We ran HISS on MnFeZn4 (space group Immm) and found that its magnetic moment is 1.1 μB/atom.

We ran BLYP on Fe₂Ba₃GeO₉ (space group P-3m1) and found that its magnetic moment is 0.5 μB/atom.

When UAs (space group P6₃/mmc) is calculated with GGA-PBEsol, the magnetic moment is 1.4 μB/atom.

We ran HLE17 on Mn₂UGe₂ (space group I4/mmm) (remark: doubtful) and found that its magnetic moment is 0.7 μB/atom. Measurements on it find a saturation moment per atom of 1.23 μB (single crystal, pulsed-field magnetisation along the easy c axis).

When Cu₅Pt₂Co (space group I4/mmm) is calculated with r²SCAN (remark: doubtful), the magnetic moment is 0.3 μB/atom.

We ran GGA-PBEsol on CrNb₂Ti₂N₅ (space group R3m) and found that its magnetic moment is 0.2 μB/atom.

When Ni₉Fe₂Si (space group P4/mmm) is calculated with mBEEF, the magnetic moment is 1.0 μB/atom.

We ran GGA-PBEsol on scheelite-type NbNdO₄ and found that its magnetic moment is 0.5 μB/atom.

We ran r²SCAN on RbUO3 (space group Pm-3m) and found that its magnetic moment is 0.2 μB/atom.

We ran SOGGA on CrPtF6 (space group P-1) (spins alternating (001) planes) (remark: doubtful: the run may have ended in a false, metastable or unconverged electronic or spin state) and found that its magnetic moment is 0.0 μB/atom.

We ran GGA-PBEsol on Ag₄Co₂Ni₅ (space group Cm) and found that its magnetic moment is 0.6 μB/atom.

When ZnMnLa₂As₂Se₂ (space group P-4m2) is calculated with BLYP (remark: not the ground state), the magnetic moment is 0.0 μB/atom.

We ran AM05 on CrLiS₂ (space group C2/m) and found that its magnetic moment is 0.0 μB/atom.

We ran WC on Fe3Ir (space group P4/mmm) and found that its magnetic moment is 2.1 μB/atom.

We ran GGA-PBEsol on NiSr₂F₆ (space group P-3m1) and found that its magnetic moment is 0.2 μB/atom.

We ran HSE06 on RuPtF₆ (space group P312) (on the lattice of NiRuF6) and found that its magnetic moment is 0.0 μB/atom.

We ran EV93 on Ni₄Pd₄Fe (space group C2/m) and found that its magnetic moment is 0.8 μB/atom.

When Ga₂Co₄Y₂La (space group C2/m) is calculated with r²SCAN, the magnetic moment is 0.6 μB/atom.

When Mn₅Li₆SbO₁₂ (space group C2/m) is calculated with PBE+U, the magnetic moment is 0.9 μB/atom.

When Ni₇Mn (space group Fm-3m) is calculated with HSE06, the magnetic moment is 1.2 μB/atom.

When GaCu₃Ti₂ (space group Cmmm) is calculated with HSE06, the magnetic moment is 0.5 μB/atom.

When MoSc₂S (space group R-3m) is calculated with r2SCAN+SOC, the magnetic moment is 0.3 μB/atom.

We ran GGA-PBEsol on Al₅Mn₆Ge (space group Cmmm) and found that its magnetic moment is 0.8 μB/atom.

We ran BLYP on Fe₂S₃ (space group P2₁/m) (remark: doubtful: the result may owe much to the strain of another method's geometry) and found that its magnetic moment is 0.1 μB/atom.

We ran rev-vdW-DF2 on VMo₃S₂Se₆ (space group P3m1) and found that its magnetic moment is 0.0 μB/atom.

We ran GGA-PBEsol on SrMnIrAs2 (space group F222) and found that its magnetic moment is 0.0 μB/atom.

We ran HSE12s on PdUAs₂ (space group P4/nmm) and found that its magnetic moment is 0.0 μB/atom.

When Ga₅Fe₂Ba (space group Immm) is calculated with r²SCAN, the magnetic moment is 0.6 μB/atom.

When Ir₄AgPt₂Ru (space group R-3m) is calculated with GGA-PBEsol, the magnetic moment is 0.2 μB/atom.

When NpO₂F₂ (space group R-3m) (+3% uniaxial strain along [11-20]) is calculated with LDA+U, the magnetic moment is 0.2 μB/atom.

When CuC₄N₆ (space group P4₂/mnm) is calculated with r²SCAN, the magnetic moment is 0.1 μB/atom.

When MgFe₂MnN (space group P4/mmm) (-1% biaxial strain in the (001) plane) is calculated with LDA, the magnetic moment is 0.5 μB/atom.